First-principles data

| Crystal | Space group | System | Method | Remark | Result | expt. |
|---|---|---|---|---|---|---|
| Pt3Se4Te2 | C2/m | - | DFT-PBE | - | volume per atom 24 Å³/atom | - |
| triclinic InGa3AlAs5 | P1 | neutral gallium antisite on the arsenic site (Ga(As)) (next to 1 Al, 2 Ga and 1 In), supercell size: 30 atoms | PBE+D3 | - | total spin magnetic moment of the cell 0.002 μ_B; max. atomic spin moment m_s 0.000 μ_B | - |
| β-silicon nitride | P6_3/m | (0001) surface plane, film thickness 5.9 Å | DFT-PBEsol | doubtful: it includes the strain energy of another functional's geometry | γ_surf 2.8 J/m^2 | Si3N4 (phase not stated): mean surface energy 1.8 J/m² (clean powder surface) |
| La3Au4Sn4 | Immm | - | DFT-PBEsol | - | formation enthalpy -0.8 eV atom⁻¹ | - |
| monoclinic ordered Ga0.5Al0.5N | Cm | substitutional zinc on the gallium site (Zn(Ga)) (site 1 of 2), substituted fraction x = 1/8 | DFT-PBEsol | doubtful | total spin magnetic moment of the cell 0.025 μ_B; max. atomic spin moment m_s 0.004 μ_B | - |
| orthorhombic hafnium disilicide (HfSi2) | Fddd | substitutional tantalum on the hafnium site (Ta(Hf)), substituted fraction x = 1/12 | DFT-PBE | - | ΔE_sub 0.1 eV | - |
| rhombohedral Fe2Co2PdPtMn2 | R3m | - | MACE-MPA-0 (machine-learned potential) | - | volume per atom 13 Å³/atom | - |
| Al2Si2O7 | - | (001) surface slab, thickness ≈ 9 Å, indices referred to the ordered cell | DFT (LDA) | - | electron affinity χ 2.5 eV | - |
| BaScGeSi | Amm2 | (010) surface, 6.4 Å film | DFT-PBE | - | WF 3.1 eV | - |
| cubic thallium(I) hexafluorosilicate (Tl2SiF6) | Fm-3m | neutral vacant fluorine site (Va(F)), supercell size: 36 atoms | DFT-PBEsol | - | total spin magnetic moment of the cell 1 μ_B; max. atomic spin moment m_s 0.052 μ_B | - |
| B11 ZrAg | P4/nmm | substitutional palladium on the silver site (Pd(Ag)), substituted fraction x = 1/16 | DFT (r2SCAN) | - | ΔE_sub -1.1 eV | - |
| orthorhombic ordered W0.5Mo0.5 | Cmmm | (010) surface plane, film thickness 11.1 Å | RPBE | - | WF 4.5 eV | - |
| tetragonal Ba2Zr2N3F3 | P-4m2 | neutral vacant fluorine site (Va(F)) (4-fold site), 30-atom cell, chemical potentials of the pure elements | SevenNet-0 (machine-learned potential) | - | defect formation enthalpy ΔH_f 5.5 eV | - |
| HgZnS2 | P3m1 | Ga substituting for Hg (site 3 of 3), 1 in 9 | DFT-PBEsol | doubtful | ⟨d_NN⟩ (dopant site, 4-fold coordination) 2.295 Å | - |
| rhombohedral ordered InP0.6As0.4 | R3m | - | PET-OMat-S (machine-learned potential) | - | volume per atom 28 Å³/atom | - |
| monoclinic zirconium oxide | - | (010) surface plane, film thickness 10.5 Å | CHGNet 0.3.0 (machine-learned potential) | - | γ_surf 1.6 J/m^2 | ZrO2 (monoclinic, P21/c): mean surface energy 1.9 J/m² (surface enthalpy, derived from calorimetric data) |
| InAlN2 | Cm | (010) surface, 8.3 Å film | HSE06@PBE | - | computed energy band gap 2.1 eV | Al0.5In0.5N (alloy, wurtzite, P63mc): optical gap 2.56 eV (film, sputtered on sapphire, degenerate n-type 10^20-10^21 cm-3, Burstein-Moss shifted) |
| Ta2NbW5C2N6 | I4mm | - | DFT-PBE | - | mean density of states in a window of roughly ±0.4 eV centred on E_F 0.400 states/eV per atom | - |
| orthorhombic LiBiSeTe | Pmn2_1 | (100) surface plane, film thickness 4.4 Å | rev-vdW-DF2 | doubtful: it includes the strain energy of another functional's geometry | γ_surf 0.3 J/m^2 | - |
| Bi2Sb2S3Te3 | Cm | sheet, 2 layers | PBE+D3(BJ) | doubtful | electron affinity χ 4.8 eV | - |
| orthorhombic HfTiGe2Si2 | F222 | (110) surface plane, film thickness 4.4 Å | AM05 | - | WF 4.4 eV | - |
| monoclinic GeHfSn2Si2N8 | Pm | - | HSE03 | - | computed energy band gap 2.4 eV | - |
| rhombohedral ordered ZnS0.6Se0.4 | R3m | (11-20) surface plane, film thickness 7.7 Å | PET-MAD-S 1.6 (machine-learned potential) | - | γ_surf 0.5 J/m^2 | - |
| hexagonal boron nitride (BN) | P-6m2 | - | r2SCAN+rVV10 | - | volume per atom 9 Å³/atom | BN (F-43m): volume 5.91 Å³/atom (diffraction) |